Calculated properties

Compound & Symmetry & System & Functional & Result & experiment \\
\hline
BaMn2Bi2 & I4/mmm & at 0.5 GPa & DFT-PBEsol & density of states within about 0.2 eV of the Fermi level 0.134 states/eV per atom; largest spin moment on one atom 3.800 μB & BaMn2Bi2 (I4/mmm): ordered moment = 3.83 μB (for Mn, at 4 K, by neutron diffraction, on a single crystal) \\
WNbGeSi$_{3}$ & Cm & - & PET-OMAD-S (machine-learned potential) & volume 14.3 Å³/atom & - \\
TaO & P4/nmm & uniaxial [001] strain of -1.2% & DFT-r2SCAN & volume 11.4 Å³/atom & unstrained TaO (Fm-3m): volume = 10.50 Å³/atom (diffraction) \\
YCuTe$_{2}$ & P-3m1 & - & DFT-PBEsol & lowest optical phonon at the zone centre (negative if imaginary) 64.91 cm⁻¹ & - \\